Computed values

r2SCAN gives Ca2InSi2 [Cmmm] a rigidity modulus of 33.7 GPa, a Young's modulus of elasticity of 82.1 GPa, a Poisson's ratio ν of 0.22, a ρ of 3.48 g/cm^3, a bulk modulus −V(∂P/∂V) of 47.5 GPa and a universal anisotropy index (5G_V/G_R + K_V/K_R − 6) of 0.43.
Experiment gives SnGe3Te4 (alloy, R3m) a shear modulus of 16.5 GPa (resonant ultrasound spectroscopy at room temperature), a Young's modulus of 42.9 GPa (resonant ultrasound spectroscopy at room temperature), a Poisson's ratio of 0.29 (resonant ultrasound spectroscopy at room temperature) and a bulk modulus of 34 GPa (resonant ultrasound spectroscopy at room temperature). r2SCAN+rVV10 gives SnGe3Te4 [Pmmm] a rigidity modulus of 40.1 GPa, a Young's modulus of elasticity of 95.4 GPa, a Poisson's ratio ν of 0.19, a ρ of 6.37 g/cm^3, a bulk modulus −V(∂P/∂V) of 51.4 GPa and a universal anisotropy index (5G_V/G_R + K_V/K_R − 6) of 2.0.